First-principles data

The point defect Ge_Si (next to 2 Co, 2 Ni and 6 Si) in CoNi3Si8 (Cmmm) (dopant: Ge, 12.5%) was studied in GGA-PBEsol, where its density of states N(E) averaged over approximately E_F ± 0.4 eV equals 0.219 states/eV per atom.

Within GGA-PBEsol, the (110) surface of rock-salt CsCl (Fm-3m) (9.8 Å film) is found to have an ionisation energy of 5.5 eV. Experiment gives CsCl (Pm-3m) an ionisation energy of 7.71 eV (photoelectric threshold).

Within r²SCAN, V substituting for Si (site 2 of 2) in HfZrSi2O8 (Cm) (25% V) is found to have a lattice constant a of 12.27 Å, a lattice parameter b of 3.769 Å, a unit-cell parameter c of 6.498 Å, an average distance from the dopant site to its 6 nearest neighbors of 1.946 Å and a relative variation of the volume per atom of 2.881 %.

the hcp Re (0001) surface (P63/mmc) (film thickness 11.1 Å) was studied in GGA-PBEsol, where its WF equals 5.0 eV. Experiment gives it a work function of 5.15 eV ((0001) face).

K2TaNbO6 (Pm) was studied in r²SCAN, where its calculated maximum gap around the Fermi energy equals 2.394 eV and its calculated energy separation between the highest filled and lowest empty states equals 2.394 eV. In experiments on KTa0.5Nb0.5O3 (alloy), the band gap is 3.6 eV.

Within rVV10, TeSe5 (C2) is found to have a polycrystalline transverse sound velocity of 1.670 km/s and a Debye temperature Θ_D from the average sound velocity of 181.8 K.

A neutral Ta-on-Nb antisite in Ag2TaNbO6 (R-3) (40-atom cell) was studied in GGA-PBEsol, where its average displacement of first-nearest-neighbor atoms away from the defect site equals 0.002 Å and its displacement d_max of the most displaced host atom equals 0.006 Å.

the 2H-SiGe (11-20) surface (hydrogen-terminated film, 3.9 Å thick) was studied in RPBE, where its ionisation energy equals 5.4 eV.

The (010) surface of Nb2O5 (Pmmn) (6.4 Å film) was studied in GGA-PBEsol, where its average nearest-neighbor distance ⟨d_NN⟩ equals 1.870 Å, its separation of the film's two opposite outermost atomic planes equals 4.574 Å and its smallest interatomic separation equals 1.821 Å.

Within LDA, the point defect V_Si^0 in alpha-quartz SiO2 (P3221) (27-atom host supercell) is found to have a calculated maximum gap around the Fermi energy of 4.218 eV. As measured, undoped SiO2 (quartz, P3121) has a band gap of 9.0 eV (approximate).

Within GGA-PBEsol, Zn2CdS3 (Cmc21) (remark: doubtful: it includes the strain energy of another functional's geometry) is found to have a formation energy from the elements of -0.8 eV/atom.

Within r²SCAN+D3(BJ), Bi3SbS2Te4 (Cm) is found to have a direction-averaged hole mass m_h (harmonic mean) of 0.190 m₀.

The point defect Nb_W in WO3 (P4/nmm) (dopant: Nb, 25%) was studied in PBEsol0 (remark: doubtful), where its total magnetic moment per cell equals 0.999 μB.

Within r²SCAN, the point defect Cu_Al^0 in Ru2CoCuAl8 (P4/mmm) (24-atom simulation cell, with respect to the elemental phases) is found to have a ΔE_f of 0.7 eV.

Within RPBE, the (001) surface of PtGe2 (Pnnm) (11.7 Å film) is found to have a WF of 4.3 eV.

Ga4C (R-3m) was studied in SevenNet-l3i5 (machine-learned potential), where its shear modulus (VRH average) equals 10.71 GPa, its modulus of elasticity (Hill average) equals 29.96 GPa, its single-crystal elastic constant C11 equals 58.66 GPa, its single-crystal elastic constant C12 equals 43.37 GPa, its single-crystal elastic constant C13 equals 37.64 GPa and its single-crystal elastic constant C33 equals 92.78 GPa.

Ge2SnSiO8 (P1) was studied in GGA-PBE, where its bulk modulus equals 16 GPa.

Within GGA-PBEsol, the (010) surface of Pb2ZrTiO6 (Amm2) (4.0 Å film) is found to have an electron affinity (EA) of 3.6 eV.

Within GGA-PBEsol, MgGeN2 (P3m1) is found to have an atomic volume of 12 Å3/atom.

Within r²SCAN, the (100) surface of Hf2CSi (Pmn21) (8.0 Å film) is found to have a WF of 4.0 eV.

Within GGA-PBEsol, the tetragonal LaVO4 (100) surface (film thickness 11.3 Å) is found to have an ionisation energy of 7.0 eV.

Within MACE-MPA-0+D3(BJ) (machine-learned potential), SnGeSe4 (C2/m) (remark: without LO-TO splitting) is found to have a highest optical phonon frequency at Γ of 216 cm⁻¹.

Within LDA, Cs2TiF6 (P-3m1) is found to have a formation energy from the elements of -3.5 eV/atom.

Within GGA-PBE, CaReH9 (P63/mmc) is found to have a static k value of 27.

Within GGA-PBE, the MoSiC2 (11-20) surface (R3m) (film thickness 9.3 Å) is found to have an average nearest-neighbor distance ⟨d_NN⟩ of 1.906 Å, a separation of the film's two opposite outermost atomic planes of 8.061 Å and a smallest interatomic separation of 1.815 Å.

Within rSCAN, Ba3Sr (Fm-3m) is found to have a density of states N(E) averaged over approximately E_F ± 0.2 eV of 1.368 states/eV per atom and a Fermi velocity averaged over the Fermi surface of 2.766 10⁵ m/s.

Within GGA-PBEsol, the (001) surface of rutile CrO2 (P42/mnm) (7.2 Å film) is found to have a net magnetic moment μ of 0.7 μB per atom.

Within r²SCAN, the point defect As_Ge (10-fold site) in Ta5Ge3 (I4/mcm) (dopant: As, 8.33%) is found to have a density of states N(E) averaged over approximately E_F ± 0.4 eV of 0.374 states/eV per atom.

Within LDA, YAg2Au2In (Imm2) is found to have a calculated bandgap of 0.0 eV.

Within GGA-PBE, the (100) surface of In2GaN3 (I-4m2) (6.9 Å film) is found to have a surface energy of 1.3 J/m^2.

Within PW91, the BeHg2Zn (001) surface (P21) (film thickness 18.8 Å) is found to have a WF of 4.5 eV.

1T-HfS2 (P-3m1) was studied in PBE+D3(BJ), where its direction-averaged hole mass m_h (harmonic mean) equals 0.657 m₀.